DFT results

VHfO4(010) [#13], d_slab = 15.3 Å by r²SCAN+D3(BJ)-ATM => maximum local spin moment 0.859 μB
InMg2SbN4 [#31], copper substitutional on magnesium, 1 in every 8 substituted by GGA-PBEsol => net magnetic moment of the simulation cell (spin only) 1 μB, maximum local spin moment 0.461 μB
Mo4VGe3(101) [#140], d_slab = 10.9 Å by HSE => E_vac − EF 4.33 eV
Pt5Ta4Ge5 [#1] by HSE => computed largest spacing between adjacent energy levels near the Fermi level 1.661 eV, computed energy of the lowest unoccupied state relative to the highest occupied state 1.661 eV
InY8Se4(101) [#87], d_slab = 3.8 Å by HISS (remark: doubtful: it includes the strain energy of another functional's geometry) => surface energy per unit area 0.99 J/m^2
IrLi3O4 [#2], sodium substitutional on lithium (site 1 of 2), 1 in every 18 substituted by HSE => computed largest spacing between adjacent energy levels near the Fermi level 2.133 eV, computed energy of the lowest unoccupied state relative to the highest occupied state 2.133 eV, net magnetic moment of the simulation cell (spin only) 0.000 μB, maximum local spin moment 0.991 μB
W2Nb2CN3 [#156], titanium substitutional on niobium (site 1 of 4), dopant: Ti, 8.33% by r²SCAN => unit-cell parameter a 2.919 Å, lattice parameter c 22.84 Å, average of the 6 shortest interatomic distances from the doping site 2.215 Å, relative variation of the volume per atom -0.488 %
TaZr3C2N2(11-20) [#166], d_slab = 4.8 Å by PET-OMAD-S (machine-learned potential) => surface energy per unit area 3.34 J/m^2
OsCs2Cl4Br2 [#139] by HSE => maximum local spin moment 1.610 μB
Al5Ni2Nb(100) [#139], d_slab = 3.9 Å by EV93 => E_vac − EF 4.04 eV
Ag5HfMg4(101) [#123], d_slab = 12.5 Å by HSE => DOS within ~0.2 eV of EF 0.373 states/eV per atom
CuPS [#62] by GGA-PBEsol => DOS within ~0.4 eV of EF 0.124 states/eV per atom
GaLiSeS [#24] by GGA-PBEsol => electron band mass 0.28 m₀
W3Ta4 [#166], vanadium substitutional on tantalum (next to 5 Ta and 3 W), 1 in every 16 substituted by r²SCAN+SOC => substitution energy 0.06 eV
CuUO4(001) [#14], d_slab = 11.4 Å by r²SCAN => surface energy per unit area 0.83 J/m^2
Fe2CaSi2 [#139], neutral missing silicon atom, 25-atom supercell by HSE => DOS within ~0.4 eV of EF 0.353 states/eV per atom, spin polarization ratio near the Fermi energy -2.04 %, net magnetic moment of the simulation cell (spin only) 25.65 μB, maximum local spin moment 2.935 μB
Sb2SSe2 [#8] by vdW-DF-cx => computed band gap 0.30 eV [experiment: Sb2SSe2 (alloy, Pnma): band gap 1.25 eV (nanostructure, optical absorption)]
AlPtLi2 [#216], neutral lithium on the platinum site, 64-atom supercell, referenced to the pure elements by r²SCAN+SOC (remark: doubtful) => formation energy 2.64 eV
Al5MoNbTi [#123], neutral aluminum on the molybdenum site, 32-atom supercell, referenced to the pure elements by DFT-LDA (remark: doubtful: it includes the strain energy of another functional's geometry) => formation energy -0.90 eV
D022 TaPd3 [I4/mmm], Re substituting for Pd (site 1 of 2), 1 in 27 by r²SCAN => DOS within ~0.4 eV of EF 0.429 states/eV per atom
CuNa5O2S [#123], magnesium substitutional on copper, 1 in every 4 substituted by vdW-DF2 => net magnetic moment of the simulation cell (spin only) 0.926 μB, maximum local spin moment 0.042 μB
NiAgIn2 [Imm2], (010) surface, 10.8 Å film by r²SCAN => mean nearest-neighbour (NN) spacing 2.638 Å, z_max − z_min of the slab's atomic positions 9.015 Å, shortest interatomic distance d_min 2.565 Å
InKTe2(100) [#140], d_slab = 4.3 Å by HISS+SOC => computed band gap 3.00 eV
InSbSe2 [#166], arsenic substitutional on selenium, 1 in every 14 substituted by GGA-PBEsol => computed energy of the lowest unoccupied state relative to the highest occupied state 0.000 eV